double perovskite Ba2CuWO6: theory against experiment

Lattice constant a
- calculated, GGA-PBE: 5.584 Å
- calculated, GGA-PBEsol: 5.524 Å
- expt.: 5.567 Å (powder XRD)

Lattice constant c
- calculated, GGA-PBEsol: 8.676 Å
- calculated, GGA-PBE: 8.923 Å
- expt.: 8.629 Å (powder XRD)
- expt.: 8.636 Å (diffraction)

Volume
- calculated, GGA-PBE: 13.89 Å³/atom
- calculated, GGA-PBEsol: 13.24 Å³/atom
- calculated, PET-OMat-S (machine-learned potential): 14.13 Å³/atom
- expt.: 13.37 Å³/atom (diffraction)